Benchmark for EuIr3Ge7 (R-3c)

Lattice constant c. Calculations give 21.08 Å with PBE+U. Experiment gives 20.758 Å (X-ray powder diffraction).

Lattice constant a. Calculations give 7.991 Å with PBE+U. In the lab it is 7.884 Å (X-ray powder diffraction).